Simulation summary

Within r2SCAN+rVV10, Ba3(BO3)As [P63/mmc] is found to have a B_0 of 51 GPa.
a BaAl2Si2(001) slab [I4/mmm] was studied in r2SCAN, where its E_vac − E_F equals 1.55 eV.
Within r2SCAN, ZrTi3N [Pm-3m] is found to have a B_0 of 154 GPa.
Within r2SCAN, Mn2Fe3Ga3 [Cm] is found to have a largest atom-resolved magnetic moment of 3.52 μB, a net magnetization of 0.00 T, an absolute value of the spin polarization at E_F of 0.00 % and an energy change from FM to the most stable non-FM ordering of -39 meV per magnetic atom.
Bi15Sc16MoS48 [R3] was studied in r2SCAN, where its formation energy from the elements equals -1.27 eV atom⁻¹.
magnesium pyrosulfate (MgS2O7) [P212121] was studied in r2SCAN, where its net spin moment equals 0.00 μ_B/atom.
Within r2SCAN, CuAl [P4/nmm] is found to have a volume of 13.3 Å^3/atom. Experiment gives CuAl (C2/m) a volume of 14.03 Å³/atom (diffraction).
The point defect Cr_Zr in zirconium dioxide (ZrO2) [Pca21] was studied in the study of a defect (r2SCAN, along one configuration coordinate), where its FWHM of the defect emission band at room temperature equals 0.72 eV and its Huang–Rhys parameter S of the defect center equals 16.8.
double perovskite strontium zinc tungstate [P21/c] was studied in HSE06, where its computed energy band gap equals 4.59 eV.
Within r2SCAN+rVV10, the neutral point defect V_Ta in Rb2TaNiSe4 [C2/c] (Ta-rich conditions) is found to have an energy of formation of 4.20 eV.
Within r2SCAN+U, an α-MnMoO4-type chromium vanadate(001) slab [C2/m] (on: anion) is found to have an adsorption energy of atomic hydrogen on a surface anion of -0.46 eV.
Y5Ga3 [P63/mcm] was studied in r2SCAN+rVV10, where its volume equals 26.2 Å^3/atom. Experimentally, Y5Ga3 (P4/ncc) has a volume of 25.85 Å³/atom (diffraction).